According to DFT-PBEsol, Nb$_2$TaAsO$_{10}$ (P4mm) has a volume per atom of 17.5 Å³ per atom.
According to PET-OMat-S (machine-learned potential), Al$_8$WTaTi$_2$ (Imm2) (+1.5% [100] uniaxial strain) has a volume per atom of 15.9 Å³ per atom.
According to DFT-PBE, C15 Mo$_2$Zr (Fd$\bar{3}$m) has a volume per atom of 18.4 Å³ per atom. When it is measured, the volume is 18.36 Å³/atom (diffraction).
According to DFT-PBEsol, AlGa$_2$InAs$_4$ (Cm) has a volume per atom of 24.1 Å³ per atom.
At the PET-OMat-S (machine-learned potential) level, HgMgSeTe (Pmm2) shows a volume per atom of 32.1 Å³ per atom.
At the WC level, Pb$_8$S$_6$SeTe (R$\bar{3}$m) (-1% [0001] uniaxial strain) shows a volume per atom of 27.3 Å³ per atom.
According to DFT-r2SCAN, La2RuMnO6 (Fm-3m) has a volume per atom of 12.0 Å³ per atom.
According to MACE-MPA-0 (machine-learned potential), TiHfSr$_2$O$_6$ (P4/mmm) (at 5 GPa) has a volume per atom of 12.9 Å³ per atom.